With r²SCAN+rVV10, we obtain for Cs2Hg3Se4 (Ibam) a calculated electronic band gap of 1.8 eV. Experimentally, it has a band gap of 2.1 eV. With GGA-PBEsol, we obtain for La4Pt2Au (I-42d) a formation energy per atom of -0.8 eV/atom. Calculations on monoclinic Rh3S4 (C2/m, No. 12) with r²SCAN yield a magnetic moment per atom of 0.0 μB per atom. With r²SCAN+rVV10, we obtain for trigonal NaLiF2 (P3m1, No. 156) a lowest optical phonon frequency at Γ of 124 cm⁻¹ and a maximum phonon frequency ω_max at Γ (with NAC) of 738 cm⁻¹. With HSE06, we obtain for CaZn(SeO3)2 (P21/c) a calculated electronic band gap of 5.3 eV. With r²SCAN, we obtain for tetragonal MgOsSi (P4/nmm, No. 129) an average volume per atom of 17 Å^3/atom. With r²SCAN, averaged at 300 K, we obtain for monoclinic CaCd2TeO6 (P2_1/c, No. 14) a mean hole effective mass mh* of 8.04 m_e. With r²SCAN+rVV10, we obtain for orthorhombic Ta2O3(C2O4)2 (Cmmm, No. 65) a mass density of 3.99 g/cm³ and a cohesive energy of 6.52 eV/atom. Calculations on trigonal HfSn2S6 (P-31m, No. 162) with r²SCAN+rVV10 yield a calculated monolayer Eg,dir − Eg of 0.10 eV, a monolayer ionization potential of 7.20 eV, a ΔE_vac across an isolated layer of 0.00 eV, a calculated band gap increase from bulk to freestanding monolayer of 0.47 eV and an areal magnetization of an isolated monolayer of 0 μB per nm². Calculations on rhombohedral Tl3(TeO3)F (R3, No. 146) with DD-r²SCANH with spin-orbit coupling yield a bandgap difference (lowest direct − fundamental, DD-r2SCANH) of 0.18 eV. With r²SCAN, we obtain for tetragonal RbNaBaH4 (I4mm, No. 107) a magnetic moment per atom of 0.0 μB per atom. With r²SCAN, we obtain for cubic FeOs (Pm-3m, No. 221) a formation energy per atom of 0.1 eV/atom. Calculations on hexagonal BaHg2 (P6/mmm, No. 191) with r²SCAN yield a mass density of 9.25 g/cm³, a formation energy ΔEcp relative to the most competing phases of -59 meV per atom, a cohesive energy of 1.57 eV/atom and an electronic density of states at the Fermi level N(EF) of 0.85 per eV per atom. Calculations on orthorhombic In3AsSe3 (Amm2, No. 38) with r²SCANh yield a magnetic moment per atom of 0.0 μB per atom. With r²SCAN, we obtain for ZnO (F-43m) an average volume per atom of 12 Å^3/atom. As measured, ZnO (P63mc) has a volume of 11.90 Å³/atom (293 K, diffraction). Calculations on hexagonal LuBe5 (P6/mmm, No. 191) with r²SCAN yield an average volume per atom of 11 Å^3/atom. Calculations on PbGeBr2Cl2 (P1) with rev-vdW-DF2 yield a mass density of 4.55 g/cm³ and a formation energy ΔEcp relative to the most competing phases of 51 meV per atom. Calculations on monoclinic Sn5S2Br6 (C2/m, No. 12) with r²SCAN+rVV10, averaged at 300 K yield a mean hole effective mass mh* of 1.21 m_e. Calculations on orthorhombic AgNb2O4Br3 (Cmm2, No. 35) with r²SCAN+rVV10 yield a calculated electronic band gap of 0.0 eV. Calculations on orthorhombic KBi (Pmma, No. 51) (wavelength: 1550, thickness: 10) with r²SCAN, for the best-conducting or the mean polarisation (remark: above a zero of ε1 at 0.90 eV that is too damped to count) yield an energy of the lowest-lying plasmon mode for the most conducting or the mean polarization of 3.61 eV. With r²SCAN+rVV10, we obtain for monoclinic Zr4N5 (C2/m, No. 12) a mass density of 6.11 g/cm³, a formation energy ΔEcp relative to the most competing phases of 3 meV per atom, a cohesive energy of 7.23 eV/atom and an electronic density of states at the Fermi level N(EF) of 0.22 per eV per atom. Calculations on rhombohedral ZnNi2MnO6 (R3, No. 146) with r²SCAN+U yield a magnetic moment per atom of 0.0 μB per atom. Calculations on tetragonal Ba2CuTeO6 (I4/mmm, No. 139) with r²SCAN yield a largest site-resolved magnetic moment of 0.66 Bohr magnetons, a magnetic polarization J of 0.00 T and an E(lowest non-FM order) − E(FM) of -26 meV per magnetic atom. With r²SCAN, we obtain for KAlBr4 (P212121) a mass density of 2.92 g/cm³, a formation energy ΔEcp relative to the most competing phases of -42 meV per atom and a cohesive energy of 3.22 eV/atom. Calculations on Zn2InGaO5 (P63/mmc) with HSE06 yield an average volume per atom of 12 Å^3/atom. Calculations on monoclinic barium bisulfide (P2_1/m, No. 11) with r²SCAN+rVV10 yield a magnetic moment per atom of 0.0 μB per atom. Calculations on CsCl-type ScRh with r²SCAN yield an average volume per atom of 17 Å^3/atom. In the lab, it shows a volume of 16.45 Å³/atom (diffraction). Calculations on orthorhombic DyReB2 (Pnma, No. 62) with r²SCAN yield a mass density of 12.24 g/cm³, a formation energy ΔEcp relative to the most competing phases of -13 meV per atom and an electronic density of states at the Fermi level N(EF) of 0.11 per eV per atom. Calculations on β-trisilicon tetranitride (P6_3/m, No. 176) with time-dependent r²SCAN yield a main peak position of the TDDFT energy-loss function of 24.3 eV. Calculations on tetragonal CaGa2Al2 (I4/mmm, No. 139) with r²SCAN yield an average volume per atom of 20 Å^3/atom. As measured, it has a volume of 20.16 Å³/atom (diffraction). Calculations on cubic thallium antimonide (Pm-3m, No. 221) with r²SCAN+rVV10 yield a flat-surface solar absorptance of 20 %, a plasmonic FOM (−Re ε/Im ε) at 633 nm of 1.16, a reflectance at 633 nm of 73 %, a daylight transmittance at a film thickness of 10 nm of 26 % and a reflectivity difference ΔR between polarisations at λ = 633 nm of 0 points. With r²SCAN, we obtain for SrPaPd2P2 (P-3m1) (remark: the magnetic order is undecided) a largest site-resolved magnetic moment of 0.61 Bohr magnetons, a magnetic polarization J of 0.00 T, an absolute value of the spin polarization at EF of 0.0 % and an E(lowest non-FM order) − E(FM) of -3.7 meV per magnetic atom.